HSE06 gives rhodium on a lattice site (Rh_Si) in hexagonal diamond Si (1 of 36 replaced) a calculated largest eigenvalue gap in the neighborhood of the Fermi level of 0.470 eV and a calculated energy gap between occupied and unoccupied states of 0.000 eV. Measurements on undoped Si (4-layer polytype, P63/mmc) find a band gap of 1.2 eV (optical transmission).